Simulation summary

Bi6TiO14 (R32) was studied in r²SCAN, where its V/N equals 15 Å3/atom.

Within r²SCAN, Au2InAl2Sn (Cmc2_1) is found to have a V/N of 20 Å3/atom.

Lu3Cu5In2O10 (C2/m) was studied in r²SCAN, where its V/N equals 14 Å3/atom.

Cu5TeS2 (Cmc21) was studied in r²SCAN, where its V/N equals 18 Å3/atom.

Within r2SCAN+rVV10, Gd4IrTe3 (I-43m) is found to have a V/N of 29 Å3/atom.

CaAlSiBO6 (C2) was studied in r²SCAN, where its V/N equals 9 Å3/atom.

AlRuSi14N32 (P1) was studied in r²SCAN, where its V/N equals 8 Å3/atom.

In2GaAs3 (Cmc21) was studied in r2SCAN+rVV10, where its V/N equals 26 Å3/atom.

Within r²SCAN, Ba3Sb2Te6 (R-3c) is found to have a V/N of 42 Å3/atom.

Na2Lu4Si9ON16 (Cm) was studied in r²SCAN, where its V/N equals 12 Å3/atom.

Hf2Se3 (Fddd) was studied in r2SCAN+rVV10, where its V/N equals 22 Å3/atom.

Experimentally, MnO2 (P42/mnm) has a volume of 9.25 Å³/atom (diffraction). Within r2SCAN+U, MnO2 (Pbcn) is found to have a V/N of 9 Å3/atom.

Within r²SCAN, Sr3NiNb2O9 (P-3c1) is found to have a V/N of 13 Å3/atom.

Sr2GeO4 (I4/mmm) was studied in r²SCAN, where its V/N equals 13 Å3/atom.

PbMg8Cd15Zn8O32 (C2/m) was studied in r2SCANh, where its V/N equals 11 Å3/atom.

Ag7CuMnGa7O8S8 (P1) was studied in r²SCAN, where its V/N equals 19 Å3/atom.

Y2Hf3N6 (C2/m) was studied in r²SCAN, where its V/N equals 14 Å3/atom.

When Zr3N4 (I-43d) is measured, the volume is 10.94 Å³/atom (diffraction). Zr3N4 (Pnma) was studied in r²SCAN, where its V/N equals 12 Å3/atom.

Li8TlPb2BiO12 (C2) was studied in r²SCAN, where its V/N equals 11 Å3/atom.

Within r²SCAN, Bi2MgO4 (P4/ncc) is found to have a V/N of 15 Å3/atom.

Within HSE06, AcP (Fm-3m) is found to have a V/N of 31 Å3/atom.

SnSbSe2S2 (P-3m1) was studied in r2SCAN+rVV10, where its V/N equals 25 Å3/atom.

Within r2SCANh, LaAl2N3 (Cmc2_1) is found to have a V/N of 13 Å3/atom.

Within r²SCAN, NaSr3SnSe3 (I-43m) is found to have a V/N of 31 Å3/atom.